chalcopyrite AgAlS<sub>2</sub> | HSE | theoretical minimum direct band gap 3.181 eV [expt.: band gap = 3.13 eV (single crystal, room-temperature gap)]